Computed values

formula  space group  case  experiment  functional  remark  result
H$_3$BOF$_4$  P$\bar{1}$  -  -  PET-OMAD-S+D3(BJ) (machine-learned potential)  -  minimum optical phonon frequency ω$_{min}$ at the Γ point (imaginary modes negative) 53.34 cm⁻¹
SbRh$_3$  Pm$\bar{3}$m  -  -  DFT (LDA)  -  V/N 14.8 Å³ per atom
InSbSe3  Cmc21  -1.5% uniaxial strain along [100]  unstrained InSbSe3 (α, orthorhombic): band gap = 1.1 eV  mTASK  -  calculated VBM–CBM gap 0.97 eV
Mn3Si  P63/mmc  -  Mn3Si (Fm-3m): volume = 11.71 Å³/atom (diffraction)  DFT-HSE06  not the ground state; doubtful  V/N 15.2 Å³ per atom
In$_3$Ga$_4$Sb$_7$  R3m  -  -  PET-OMat-S+D3(BJ) (machine-learned potential)  -  G$_H$ 21.01 GPa; E$_{VRH}$ 54.26 GPa; c$_{11}$ 75.27 GPa; c$_{12}$ 29.28 GPa; c$_{13}$ 24.54 GPa; c$_{33}$ 83.38 GPa
BaSr$_2$Ca$_3$  P4/mmm  -  -  PET-MAD-S 1.6 (machine-learned potential)  -  bulk elastic modulus 13 GPa
Fe$_3$Ga  Immm  -1% uniaxial strain along [010]  -  DFT-HSE06  without LO-TO splitting  ω$_{max}$(Γ) 269 cm⁻¹
In6WO12  R-3  -  -  DFT-HSE06  -  formation energy per atom -1.72 eV per atom
Cd$_4$S$_3$O  P$\bar{4}$3m  -  -  r²SCAN+rVV10  -  calculated VBM–CBM gap 0.73 eV
TaNbV$_4$  F$\bar{4}$3m  on the lattice of ZrNbV4  -  DFT-r2SCAN  without LO-TO splitting  ω$_{max}$(Γ) 317 cm⁻¹
BAl$_6$Sb$_6$As  R3m  -  -  DFT-r2SCAN  -  density ρ 4.306 g/cm3; average nearest-neighbor distance 2.544 Å; lattice parameter a 4.231 Å; lattice constant c 73.00 Å; average distance from the Sb site to its first coordination shell 2.607 Å
AgCd$_2$TlSe$_4$  I$\bar{4}$2m  -  -  sX-LDA  -  calculated smallest direct gap 0.668 eV